{"formula": "(110) B2 AlRu surface", "sg": "Pm-3m, cubic", "case": "4.2 Å thick layer", "xc": "DFT (PBEsol)", "WF [eV]": 4.80}
{"formula": "(110) body-centered cubic W surface", "case": "6.7 Å thick layer", "xc": "DFT (PBEsol)", "DOS within ~0.2 eV of E_F [states/eV per atom]": 0.891}
{"formula": "(11-20) ordered In0.5Ga0.5N surface", "sg": "P3m1, trigonal", "case": "8.4 Å thick layer", "xc": "RPBE", "calculated band-gap energy [eV]": 0.89, "measured": "In0.5Ga0.5N (alloy, wurtzite, P63mc): band gap = 1.75 eV (film, 295 K, optical absorption)"}
{"formula": "Ta3CN2", "sg": "R32", "case": "Bi substituting for Ta, 1 in 12", "xc": "PET-MAD-S 1.6 (machine-learned potential)", "energy of substitution [eV]": 6.50}
{"formula": "(001) FeCo surface", "sg": "Imma, orthorhombic", "case": "15.9 Å thick layer", "xc": "DFT (PBEsol)", "total magnetic moment per atom [μB/atom]": 2.19}
{"formula": "hcp Al", "sg": "P63/mmc", "case": "(10-10) surface, 12.3 Å film", "xc": "DFT (PBE)", "DOS within ~0.2 eV of E_F [states/eV per atom]": 0.432}
{"formula": "LuGaO3", "sg": "C2/m", "case": "(001) surface, 17.9 Å film", "xc": "DFT (r2SCAN)", "calculated band-gap energy [eV]": 2.27}
{"formula": "Co", "sg": "Fm-3m", "case": "(001) surface, 8.8 Å film", "xc": "WC", "total magnetic moment per atom [μB/atom]": 1.72}
{"formula": "MoAl5", "sg": "P6322", "case": "(10-10) surface, 8.5 Å film", "xc": "PET-OMat-S (machine-learned potential)", "γ_surf [J m⁻²]": 1.91}
{"formula": "Mo2Hf2SeTe7", "sg": "Pm, monoclinic", "xc": "DFT (r2SCAN)", "DOS within ~0.4 eV of E_F [states/eV per atom]": 0.280}
{"formula": "TaNbMo2Se8", "case": "sheet", "xc": "DFT (r2SCAN)", "remark": "doubtful", "DOS within ~0.4 eV of E_F [states/eV per atom]": 0.471}
{"formula": "(010) ordered Ge0.5Si0.5O2 surface", "sg": "Cmmm, orthorhombic", "case": "6.1 Å thick layer", "xc": "PBE0@PBE", "valence band maximum below the vacuum level [eV]": 9.72}